Simulation summary

Crystal; Space group; Case; expt.; Functional; Remark; Result
1T-zirconium disulphide; -; geometry optimized at the r²SCAN+rVV10 level; band gap 1.68 eV (1T octahedral layered); an optimally tuned hybrid with spin-orbit coupling; -; calculated energy band gap 1.84 eV
Ce1 Os4 P12; Im-3, No. 204; -; bulk modulus 150 GPa (filled skutterudite, LaFe4P12 type, x-ray diffraction); B3LYP; -; bulk modulus 171 GPa
rutile FeF2; P42/mnm; -; a = 4.679, c = 3.304 Å (rutile); PBE+U; -; "unit cell dimension a 4.802 angstrom; unit cell dimension c 3.353 angstrom"
orthorhombic dibarium silicate; -; -; formation enthalpy -2287.8 kJ/mol (298 K); BEEF-vdW, with its ensemble's spread; -; formation energy -3.06 eV atom⁻¹
red bronze KMo3O9; C2/m, No. 12; -; -; revTPSS; -; calculated smallest valence-to-conduction band separation at the same k-point 0.79 eV
SrIn2O4; Pnma; -; volume 13.10 Å³/atom (diffraction); vdW-DF3-opt2; -; cell volume per atom 13.4 Å³/atom
L12 Cu3Au; Pm-3m; -; a = 3.749 Å (Cu3Au I, single crystal, 298 K, X-ray diffraction); r2SCAN meta-GGA; -; unit cell dimension a 3.734 angstrom
spinel zinc thiochromite; Fd-3m, No. 227; -; -; HSE06+D3; D3 may have made this false; top Γ-point phonon frequency ν_max with the long-range dipole-dipole (LO-TO) correction 413 cm⁻¹